{"compound": "In6PtGe2O9", "space_group": "Fm-3m, cubic", "method": "MS2", "calculated min. direct gap [eV]": 1.657}
{"compound": "cubic double perovskite La2MnCoO6", "space_group": "Fm-3m", "method": "PET-OMat-S (machine-learned potential)", "lowest q = 0 optical phonon frequency ν_opt (minus sign if imaginary) [cm⁻¹]": -207.2}
{"compound": "Li2Mn3SbO8", "space_group": "C2/m, monoclinic", "method": "vdW-DF", "cell volume per atom [Å3/atom]": 12}
{"compound": "Mg6LuSc", "space_group": "P-6m2, hexagonal", "method": "DFT-PBE", "DOS within ~0.2 eV of EF [states/eV per atom]": 0.867}
{"compound": "ordered CsPbCl1.5Br1.5", "space_group": "P4mm, tetragonal", "system": "P = 2 GPa", "experiment": "CsPbCl1.5Br1.5 (alloy, Pnma) at ambient pressure: band gap = 2.72 eV", "method": "HSE06@PBE", "calculated min. direct gap [eV]": 2.615}
{"compound": "NbZrTi2Si4", "space_group": "Pm, monoclinic", "method": "DFT-PBEsol", "avg. NN distance at the Nb site (7 neighbors) [Å]": 2.650}
{"compound": "Mn2CoNiSb2", "space_group": "R3m, rhombohedral", "system": "P = 12 GPa", "method": "MACE-MPA-0 (machine-learned potential)", "cell volume per atom [Å3/atom]": 16}
{"compound": "ScInSi2O7", "space_group": "C2, monoclinic", "method": "DFT (LDA)", "electron effective mass [m_0]": 0.53}
{"compound": "MgNiO2", "space_group": "P3m1, trigonal", "method": "mBJ", "largest single-site spin moment (m_max) [Bohr magnetons]": 1.793}
{"compound": "ZrTa7C8", "space_group": "P2/m, monoclinic", "system": "P = 7.5 GPa", "method": "WC", "calculated band-gap energy [eV]": 0.0}
{"compound": "perovskite cesium cadmium fluoride", "experiment": "shear modulus = 28.5 GPa (single crystal), C11 = 107.8 GPa (elastic wave velocities), C12 = 40.5 GPa (elastic wave velocities), C44 = 25 GPa (elastic wave velocities), Poisson's ratio = 0.307 (perovskite (cubic), 298 K, Hill average from single-crystal constants, ultrasonic pulse)", "method": "PET-MAD-S 1.6 (machine-learned potential)", "modulus of rigidity (Hill average) [GPa]": 26.73, "modulus of elasticity (Hill average) [GPa]": 70.14, "elastic modulus C11 [GPa]": 106.6, "elastic modulus C12 [GPa]": 39.90, "elastic modulus C44 [GPa]": 23.05, "Poisson's ratio (Voigt–Reuss–Hill average)": 0.312}
{"compound": "WMn", "space_group": "Cmmm, orthorhombic", "method": "PW91", "remark": "doubtful: it includes the strain energy of another functional's geometry", "E_f [eV/atom]": 0.1}
{"compound": "α-cristobalite silica", "experiment": "density = 2.26 g/cm³ (cristobalite, X-ray density, phase in fly ash sintered at 1200 C, X-ray diffraction), a = 4.97, c = 6.93 Å (α-cristobalite, 298 K)", "method": "DFT-PBEsol", "mass per unit volume [g/cc]": 2.275, "mean NN distance [Å]": 1.630, "cell parameter a [Å]": 5.015, "lattice parameter c [Å]": 6.976, "min. NN distance for Si [Å]": 1.630}
{"compound": "cadmium chloride", "space_group": "R-3m, rhombohedral", "system": "ε_biax = +4.5% in the (0001) plane, all other strains zero", "experiment": "unstrained CdCl2 (R-3m): band gap = 6.4 eV (single crystal, near-normal-incidence reflectance)", "method": "PBE+D3(BJ)", "calculated band-gap energy [eV]": 3.2}
{"compound": "spinel germanium nitride", "method": "DFT-r2SCAN", "electron effective mass [m_0]": 0.39}
{"compound": "VFe2Co", "space_group": "P4/mmm", "system": "+1.5% uniaxial strain along [100]", "method": "DFT-PBE", "remark": "doubtful", "DOS within ~0.2 eV of EF [states/eV per atom]": 0.995, "mean magnitude of the group velocity on the Fermi surface [10⁵ m/s]": 2.245, "spin polarization around the Fermi energy [%]": -62.32, "largest single-site spin moment (m_max) [Bohr magnetons]": 1.873}
{"compound": "Pb4C3Ge", "space_group": "R3m, rhombohedral", "method": "rev-vdW-DF2", "mass per unit volume [g/cc]": 8.821, "mean NN distance [Å]": 2.369, "cell parameter a [Å]": 3.891, "lattice parameter c [Å]": 40.38, "first-shell ⟨d⟩ at the Pb site [Å]": 2.351}
{"compound": "CsCl-type PdMn", "system": "biaxial ε∥ = +3%, (110) plane", "experiment": "unstrained PdMn (P4/mmm): ordered moment = 4.4 μB (for Mn, neutron diffraction)", "method": "DFT-PBE", "DOS within ~0.4 eV of EF [states/eV per atom]": 0.571, "largest single-site spin moment (m_max) [Bohr magnetons]": 3.944, "ΔE vs. the undeformed cell [meV atom⁻¹]": 13.92, "⟨σ∥⟩ (tension positive) [GPa]": 5.136}
{"compound": "Pb2SnHf3O9", "space_group": "P-3m1, trigonal", "method": "HSEsol", "calculated min. direct gap [eV]": 3.118}
{"compound": "ordered In0.75Ga0.25Se0.75S0.25", "space_group": "P3m1, trigonal", "system": "biaxial ε∥ = +1%, (0001) plane", "method": "PBE+D3(BJ)", "cell volume per atom [Å3/atom]": 28}
{"compound": "Cu4SiCO6", "space_group": "C2, monoclinic", "method": "DFT-PBE", "distance from carbon to the closest atom in its first coordination shell [Å]": 1.277, "maximum first-shell bond length around carbon [Å]": 1.329}
{"compound": "Zr4Al2CN", "space_group": "P-3m1, trigonal", "method": "DFT-r2SCAN", "remark": "doubtful: it includes the strain energy of another functional's geometry", "E_f [eV/atom]": -1.0}
{"compound": "bismuth tellurochloride", "space_group": "P6_3mc, hexagonal", "system": "biaxial ε∥ = -0.8%, (0001) plane", "experiment": "BiTeCl (P63mc): band gap = 0.77 eV (an absorption edge that doping may raise slightly, at 5 K, by infrared transmission, on thin flakes)", "method": "PBE0", "calculated min. direct gap [eV]": 2.493}
{"compound": "ZnGePAs", "space_group": "I2_12_12_1, orthorhombic", "system": "-2% strain applied along the [010] axis", "method": "SevenNet-l3i5 (machine-learned potential)", "ΔE vs. the undeformed cell [meV atom⁻¹]": 1.322, "uniaxial normal stress (compression negative) [GPa]": -0.944}
{"compound": "Ga2AlAs3", "space_group": "P6_3mc, hexagonal", "method": "DFT-PBE", "calculated min. direct gap [eV]": 0.509}
{"compound": "Nb6WC2N5", "space_group": "P3m1, trigonal", "method": "DFT-PBE", "remark": "doubtful: it includes the strain energy of another functional's geometry", "E_f [eV/atom]": -0.8}
{"compound": "GaSn11", "space_group": "Cm, monoclinic", "method": "DFT-PBEsol", "E_f [eV/atom]": 0.0}
{"compound": "In9Ga3Se6TeS5", "space_group": "P31m, trigonal", "system": "biaxial ε∥ = -2%, (0001) plane", "method": "PBE+D3(BJ)", "calculated min. direct gap [eV]": 0.952}
{"compound": "PdCo", "space_group": "P-3m1, trigonal", "experiment": "PdCo (alloy, Fm-3m): ordered moment = 2 μB (for Co, neutron diffuse scattering)", "method": "DFT-PBEsol", "DOS within ~0.2 eV of EF [states/eV per atom]": 0.863, "mean magnitude of the group velocity on the Fermi surface [10⁵ m/s]": 3.720, "spin polarization around the Fermi energy [%]": -57.33, "largest single-site spin moment (m_max) [Bohr magnetons]": 1.903}
{"compound": "CdHgS2", "space_group": "P3m1", "method": "DFT (LDA)", "lowest q = 0 optical phonon frequency ν_opt (minus sign if imaginary) [cm⁻¹]": 29.08}
{"compound": "In4AlAs5", "space_group": "Cm", "method": "PET-OMAD-S (machine-learned potential)", "cell volume per atom [Å3/atom]": 27}
{"compound": "Cr3AgN", "space_group": "P-4m2", "method": "DFT (LDA)", "net magnetic moment μ [μB per atom]": 0.0}